{"compound": "C15 HfZn2", "space_group": "Fd-3m", "method": "RPBE", "total magnetic moment per atom [μ_B/atom]": 0.28}
{"compound": "filled skutterudite LaFe4Sb12", "method": "vdW-DF-cx", "lattice parameter along the a axis [Å]": 9.082, "experiment": "a = 9.14 Å (powder, X-ray diffraction)"}
{"compound": "CuF (copper(I) fluoride)", "space_group": "F-43m", "method": "r²SCAN+D4", "total magnetic moment per atom [μ_B/atom]": 0.00}
{"compound": "Zr5Ge3", "space_group": "P63/mcm", "method": "optB86b-vdW", "V/N [Å³ per atom]": 19.6}
{"compound": "NaCl-type lanthanum monosulfide", "method": "PET-OMat, harmonic, on a structure that the potential relaxed and DFT didn't", "long-wavelength transverse optical (TO) phonon frequency [cm⁻¹]": 251}
{"compound": "FeSi-type manganese monosilicide", "method": "revPBE+D3", "total magnetic moment per atom [μ_B/atom]": 0.47, "experiment": "saturation moment per atom = 0.2 μB (cubic B20, single crystal, SQUID magnetometry)"}
{"compound": "AgBiP2Se6", "space_group": "R-3", "method": "OFR2", "calculated direct band gap [eV]": 1.48, "experiment": "smallest direct gap = 1.67 eV (at 20 K, by thermoreflectance, on a thin flake)"}
{"compound": "half-Heusler MnIrSn", "method": "PBE+D3", "remark": "in its own antiferromagnetic order", "total magnetic moment per atom [μ_B/atom]": 0.00}
{"compound": "DyFeO3 (dysprosium orthoferrite)", "space_group": "Pnma", "system": "lattice parameters and atomic positions from r2SCAN+D3", "method": "HSE06 hybrid DFT", "remark": "on the structure from r²SCAN+D3, of the electrons alone, at long wavelengths", "index of refraction (n)": 2.23, "refractive index anisotropy (Δn)": 0.0510, "experiment": "size of the birefringence = 0.034 (orthorhombic perovskite, at 633 nm)"}
{"compound": "body-centered cubic silver phosphate", "method": "r²SCANh", "formation energy per atom [eV atom⁻¹]": -1.25, "experiment": "formation enthalpy = -988.31 kJ/mol"}
{"compound": "NaFeO2 (sodium ferrite)", "space_group": "Pna21", "method": "vdW-DF-cx", "formation energy per atom [eV atom⁻¹]": -1.56, "experiment": "formation enthalpy = -698.3 kJ/mol (orthorhombic, 298 K)"}
{"compound": "B1 calcium selenide", "method": "SCAN", "long-wavelength transverse optical (TO) phonon frequency [cm⁻¹]": 181, "experiment": "zone-centre TO phonon = 168 cm⁻¹"}
{"compound": "Ti2CS", "space_group": "P63/mmc", "method": "revPBE+D3", "bulk modulus B [GPa]": 202, "experiment": "bulk modulus = 191 GPa (MAX phase)"}
{"compound": "ZnAs", "space_group": "Pbca", "method": "r²SCAN+rVV10", "formation energy per atom [eV atom⁻¹]": -0.19}
{"compound": "α-bismuth oxide", "space_group": "P21/c", "method": "r²SCAN+D4", "longitudinal velocity of sound [km s⁻¹]": 3.34, "shear sound velocity [km s⁻¹]": 1.85, "T_Debye [K]": 237, "experiment": "Debye temperature = 316 K (α)"}
{"compound": "Na2ZnSn2S6", "space_group": "Fdd2", "method": "vdW-DF3-opt2", "formation energy per atom [eV atom⁻¹]": -0.74}
{"compound": "NiNb2O6", "space_group": "Pbcn", "method": "LAK", "total magnetic moment per atom [μ_B/atom]": 0.22}
{"compound": "Th2S3 (thorium sesquisulfide)", "space_group": "Pnma", "method": "vdW-DF-cx", "total magnetic moment per atom [μ_B/atom]": 0.00}
{"compound": "barite-type barium chromate", "method": "PBE+D3", "formation energy per atom [eV atom⁻¹]": -2.48, "experiment": "formation enthalpy = -1446 kJ/mol, or -2.498 eV per atom"}
{"compound": "gamma-titanium aluminide", "space_group": "P4/mmm", "method": "optB88-vdW", "total magnetic moment per atom [μ_B/atom]": 0.00}
{"compound": "CsMnBr3", "space_group": "P63/mmc", "method": "HSE06+D3", "lattice parameter along the a axis [Å]": 7.556, "unit-cell parameter c [Å]": 6.392, "experiment": "a = 7.618, c = 6.519 Å (powder X-ray diffraction)"}
{"compound": "demicheleite-(Cl) (BiSCl)", "space_group": "Pnma", "method": "vdW-DF3-opt2", "lattice parameter along the a axis [Å]": 7.780, "unit-cell edge length b [Å]": 3.995, "unit-cell parameter c [Å]": 9.856, "experiment": "a = 7.751, b = 3.995, c = 9.992 Å (diffraction, on the paper's own axes)"}
{"compound": "A15 Zr3Au", "space_group": "Pm-3n", "method": "r²SCAN+D3", "lattice parameter along the a axis [Å]": 5.477, "experiment": "a = 5.482 Å (A15)"}
{"compound": "PdSe (palladium(II) selenide)", "space_group": "P42/mbc", "method": "r²SCAN+rVV10", "lattice parameter along the a axis [Å]": 11.640, "unit-cell parameter c [Å]": 7.018, "experiment": "a = 11.565, c = 6.998 Å"}
{"compound": "antifluorite sodium oxide", "method": "AM05", "lattice parameter along the a axis [Å]": 5.564, "experiment": "a = 5.56 Å (cF12)"}
{"compound": "high-temperature Ru2Ge3", "method": "DFT (PBEsol)", "lattice parameter along the a axis [Å]": 5.712, "unit-cell parameter c [Å]": 9.230, "experiment": "a = 5.709 Å (tetragonal Ru2Si3 type, x-ray diffraction)"}
{"compound": "L21 Ni2MnSn", "method": "DFT-LDA", "formation energy per atom [eV atom⁻¹]": -0.07, "experiment": "formation enthalpy = -118.8 kJ/mol (298 K, direct reaction calorimetry)"}
{"compound": "rutile-type iron(II) fluoride", "method": "HSEsol", "Fe spin magnetic moment m_s [μ_B]": 3.43, "experiment": "ordered moment = 4 μB (for Fe, 23 K)"}
{"compound": "cubic CaZrO3", "space_group": "Pm-3m", "method": "revTPSS", "formation energy per atom [eV atom⁻¹]": -3.16, "experiment": "CaZrO3 (Pnma): formation enthalpy = -1765.2 kJ/mol (298 K)"}
{"compound": "SrIn2As2", "space_group": "P63/mmc", "method": "r2SCAN meta-GGA", "bulk modulus B [GPa]": 50}
{"compound": "hcp dysprosium", "space_group": "P63/mmc", "method": "AM05", "lattice parameter along the a axis [Å]": 3.555, "unit-cell parameter c [Å]": 5.550, "experiment": "a = 3.59, c = 5.65 Å (hexagonal)"}
{"compound": "Na2Ti6O13 (sodium hexatitanate)", "space_group": "C2/m", "method": "vdW-DF3-opt2", "V/N [Å³ per atom]": 12.2, "experiment": "volume = 12.20 Å³/atom (diffraction)"}